Compound & Space group & Case & experimental value & Functional & Remark & Result \\
\hline
rock salt zirconium nitride & - & - & shear modulus = 160 GPa, Young's modulus = 510 GPa (fcc), C11 = 471 GPa (295 K, neutron scattering), C12 = 88 GPa (rock salt) & DFT (LDA) & - & mean density of states in a window of roughly ±0.2 eV centred on E$_F$ 0.317 states/eV per atom; average Fermi velocity 10.59 10⁵ m/s; isotropic shear modulus μ (Hill approximation) 165.1 GPa; Hill-averaged Young's modulus 414.9 GPa; elastic stiffness c11 618.1 GPa; elastic stiffness c12 117.6 GPa \\
MoC (molybdenum monocarbide) & F-43m, No. 216 & - & - & DFT (r2SCAN) & - & mean density of states in a window of roughly ±0.2 eV centred on E$_F$ 0.612 states/eV per atom; average Fermi velocity 3.781 10⁵ m/s \\
Pb$_2$SbTaO$_6$ & P4/mmm, No. 123 & - & - & DFT (r2SCAN) & - & mean density of states in a window of roughly ±0.2 eV centred on E$_F$ 0.186 states/eV per atom \\
Hf$_3$Ru$_3$BiAs$_2$ & P3, No. 143 & +3% isotropic strain within the (0001) plane & - & DFT (PBE) & - & mean density of states in a window of roughly ±0.2 eV centred on E$_F$ 0.639 states/eV per atom \\
Ta$_2$Se$_5$ & Cmmm, No. 65 & under 2 GPa & - & DFT (PBE) & doubtful: the average over energy may be far from the value at the Fermi level itself, and can even change the other way & mean density of states in a window of roughly ±0.2 eV centred on E$_F$ 0.586 states/eV per atom \\
HfTaNbSi$_3$ & I4mm, No. 107 & - & - & DFT (PBE) & - & mean density of states in a window of roughly ±0.2 eV centred on E$_F$ 0.594 states/eV per atom \\
WVSi$_2$ & Pmm2, No. 25 & +1.2% isotropic strain within the (010) plane & - & PW91 & - & mean density of states in a window of roughly ±0.2 eV centred on E$_F$ 0.620 states/eV per atom; average Fermi velocity 3.423 10⁵ m/s \\
PdNiTe$_2$Se$_2$ & P2/m, No. 10 & - & - & DFT (r2SCAN) & - & mean density of states in a window of roughly ±0.2 eV centred on E$_F$ 0.463 states/eV per atom \\
NiCoIn & P3m1, No. 156 & - & - & LAK & - & mean density of states in a window of roughly ±0.2 eV centred on E$_F$ 0.692 states/eV per atom; spin polarisation near the Fermi level -50.40 %; highest spin moment of any atom 2.105 μ_B \\
Cu$_2$BiSb & P-6m2, No. 187 & -3% isotropic strain within the (0001) plane & - & DFT (PBE) & - & mean density of states in a window of roughly ±0.2 eV centred on E$_F$ 0.410 states/eV per atom; average Fermi velocity 8.318 10⁵ m/s; strain energy per atom 16.52 meV per atom \\
Pb$_2$BiNbO$_6$ & P4/mmm, No. 123 & - & - & DFT (PBEsol) & - & mean density of states in a window of roughly ±0.2 eV centred on E$_F$ 0.211 states/eV per atom \\
PdNi & R-3m, No. 166 & - & - & DFT (PBEsol) & - & mean density of states in a window of roughly ±0.2 eV centred on E$_F$ 1.677 states/eV per atom; average Fermi velocity 2.791 10⁵ m/s; spin polarisation near the Fermi level -78.64 %; highest spin moment of any atom 0.855 μ_B \\